| Crystal | Symmetry | System | Method | Volume [Å³/atom] | measured |
|---|---|---|---|---|---|
| rhombohedral Sc₂Pt₈GaSb | #160 | - | PBEsol | 17 | - |
| tetragonal Rb₂CsScF₆ | #87 | (110) in-plane biaxial strain of +2.4% | PET-MAD-S 1.6+D3(BJ) (machine-learned potential) | 21 | - |
| Zn2SSe | Cm | - | LDA | 20 | - |
| 3R-MoSSe | R3m | at 2 GPa | LDA | 17 | - |
| rhombohedral PbCdTe₂ | #166 | -1.2% axial strain in the [0001] direction | PET-MAD-S 1.6 (machine-learned potential) | 31 | - |
| orthorhombic K₂S₃ | #36 | - | r2SCAN+D3(BJ)-ATM | 26 | volume 27.08 Å³/atom (diffraction) |
| Ba2TiPbO6 | Fm-3m | -1.2% biaxial strain in the (001) plane | PBEsol | 14 | - |
| Cr3Si | Pm-3n | - | PBE | 11 | volume 11.81 Å³/atom (diffraction) |